Computed values

TaNbV2O10 (Amm2) (+2% biaxial strain in the (001) plane) was studied in GGA-PBE, where its calculated smallest direct gap equals 1.759 eV. Within HSE06@PBE, rutile GeO2 (P42/mnm) (+1% biaxial strain in the (001) plane) is found to have a calculated smallest direct gap of 3.212 eV. In the lab, unstrained GeO2 (rutile, P42/mnm) shows an optical gap of 5.35 eV (direct-allowed transition). Within r²SCAN, AlBNAs (R3m) (-2.25% biaxial strain in the (0001) plane) is found to have a calculated smallest direct gap of 1.010 eV. O<sub>6</sub>PtSeSr<sub>2</sub> (I4/m) was studied in HSE06@PBE, where its calculated smallest direct gap equals 1.320 eV. CaO<sub>6</sub>SrTi<sub>2</sub> (P4/mmm) (on the lattice of BaCaTi2O6) was studied in GGA-PBE, where its calculated smallest direct gap equals 2.031 eV. GeSi<sub>5</sub> (C2/m) (-1% uniaxial strain along [010]) was studied in GFN1-xTB (tight binding), where its calculated smallest direct gap equals 0.584 eV. BaBrI (F-43m) (at 4 GPa) was studied in GW (G0W0 from LDA), where its calculated smallest direct gap equals 5.723 eV. In the lab, BaBrI (Pnma) at ambient pressure shows a band gap of 5.58 eV (measured exciton peak). Within HSE06, AlIn<sub>3</sub>P<sub>4</sub> (R3m) (+2% biaxial strain in the (0001) plane) is found to have a calculated smallest direct gap of 1.749 eV. Measurements on AlIn3P4 (alloy, P63mc) find a band gap of 2.05 eV (nanostructure, 300 K, cathodoluminescence). Within HSE06@PBE, hexagonal SZn (+1% uniaxial strain along [0001], other dimensions held) is found to have a calculated smallest direct gap of 3.132 eV. Experiment gives unstrained SZn (2H, P63mc) a band gap of 3.91 eV (2 K, gap at Gamma). NbO<sub>5</sub>Ta (Pmn2<sub>1</sub>) was studied in HSE06@PBE, where its calculated smallest direct gap equals 4.567 eV. zinc-blende CHf was studied in HSE06@PBE (remark: doubtful: the step to a band edge, which was taken from another method's bands, may not hold here), where its calculated smallest direct gap equals 0.998 eV. 10H-SiC (P3m1) was studied in HSE06@PBE, where its calculated smallest direct gap equals 4.180 eV. When SiC (3C, F-43m) is measured, the smallest direct gap is 6.0 eV (298 K).